Computed values

Ca5Au2 (C2/c) (uniaxially strained by -3.6% along [010], zero transverse strain) was studied in DFT (r2SCAN), where its density of states within about 0.4 eV of the Fermi energy equals 0.792 states/eV per atom, its elastic strain energy equals 6.598 meV per atom and its σ_uniaxial (tensile > 0) equals -1.737 GPa.

CoRu2Sb (Fm-3m) ((111) biaxial strain, ε = +1%) was studied in DFT (PBEsol), where its orbital magnetic moment of the most magnetic element equals 0.146 Bohr magnetons, its elastic strain energy equals 3.336 meV per atom and its direction-averaged in-plane stress σ_ip (positive for tension) equals 3.920 GPa.

TiO2(B) (C2/m) (+0.5% axial strain in the [100] direction) was studied in hybrid DFT (HSE06), where its calculated minimum direct band gap equals 4.540 eV. Experimentally, unstrained TiO2 (anatase, I41/amd) has a smallest direct gap of 3.5 eV.

Within rev-vdW-DF2, Ba2SrHf3O9 (P4/mmm) (at 6 GPa) is found to have a calculated band gap E_g of 3.79 eV.

Within hybrid DFT (HSE06), Cd3Sn3Se4Te2 (C2/m) is found to have a calculated band gap E_g of 0.00 eV.

Au4Ag2Sn3 (C2/m) was studied in rVV10 (remark: doubtful: it includes the strain energy of another functional's geometry), where its E_f equals 0.00 eV atom⁻¹.

LuIrAl (P-62m) (-3.6% equibiaxial strain in (0001), other strain components zero) was studied in HSE12s+SOC, where its calculated band gap E_g equals 0.00 eV.

Within PBEsol+SOC, HfSc2Cu (P4/mmm) is found to have a calculated band gap E_g of 0.00 eV.

Within DFT (PBEsol), Ba2SbAsO6 (Cm) is found to have a mean atomic volume of 14.6 A^3/atom.

Within Stillinger-Weber (force field), sphalerite (ZnS) is found to have a mean atomic volume of 19.7 A^3/atom. Measurements on it find a volume of 19.84 Å³/atom (diffraction).

MnTiVO4 (Cm) ((010) biaxial strain, ε = +1.6%) was studied in MACE-MPA-0 (machine-learned potential), where its elastic strain energy equals 4.392 meV per atom and its direction-averaged in-plane stress σ_ip (positive for tension) equals 3.836 GPa.

Within MACE-MPA-0 (machine-learned potential), Ba2FeBiO6 (Fm-3m) (remark: not the ground state) is found to have a mean atomic volume of 14.8 A^3/atom.

LaFe2CoC (P4/mmm) was studied in r²SCAN+rVV10, where its density of states within about 0.2 eV of the Fermi energy equals 0.677 states/eV per atom, its spin polarization P close to the Fermi level equals -82.00 % and its max. atomic spin moment m_s equals 2.580 Bohr magnetons.

Within HISS, PdNi3Sn3 (Cm) is found to have a density of states within about 0.2 eV of the Fermi energy of 0.352 states/eV per atom.

Within rMS-RPBEl, SrCd3Ga2 (P6/mmm) is found to have a density of states within about 0.2 eV of the Fermi energy of 0.332 states/eV per atom.

Within DFT (PBEsol), In4Sn4Bi3Sb (P-43m) (remark: doubtful) is found to have a density of states within about 0.4 eV of the Fermi energy of 0.312 states/eV per atom.

ThBi (R-3m) was studied in WC, where its density of states within about 0.4 eV of the Fermi energy equals 1.127 states/eV per atom.

ordered Pd2In0.5Ga2.5 (Cm) was studied in DFT (PBEsol), where its density of states within about 0.2 eV of the Fermi energy equals 0.292 states/eV per atom.

Within optB88-vdW, In5N2Sb3 (Imm2) (at 1 GPa) is found to have a density of states within about 0.2 eV of the Fermi energy of 0.256 states/eV per atom.

Within MACE-MPA-0 (machine-learned potential), MgCoIrSn (F-43m) (remark: without LO-TO splitting) is found to have a highest-frequency Γ mode without LO–TO splitting of 271 cm-1.

LiO2 (Fm-3m) was studied in DFT (r2SCAN) (remark: doubtful), where its E_f equals 0.15 eV atom⁻¹.

Mg3Y4Fe2 (P2/m) was studied in DFT (PBEsol), where its density of states within about 0.2 eV of the Fermi energy equals 1.013 states/eV per atom, its spin polarization P close to the Fermi level equals -20.84 %, its Hill shear modulus equals 23.47 GPa, its Hill-averaged Young's modulus equals 60.48 GPa, its max. atomic spin moment m_s equals 1.441 Bohr magnetons and its Poisson's ratio ν_H in the Hill approximation equals 0.288.

AgTaO3 (C2/m) was studied in DFT (PBEsol), where its median optical transition energy E_med equals 6.445 eV.

VSn2TaTe7Se (Pm) was studied in r²SCAN+D3(BJ), where its density of states within about 0.4 eV of the Fermi energy equals 0.462 states/eV per atom.